Computed values

Crystal & Space group & Theory & Formation energy from the elements [eV per atom] & measured \\
\hline
CoTiO3 & R-3 & r²SCAN+U & -2.51 & formation enthalpy -1207.5 kJ/mol (trigonal, 298 K) \\
1T-platinum disulfide & - & OFR2 & -0.44 & formation enthalpy -110 kJ/mol (at 298 K) \\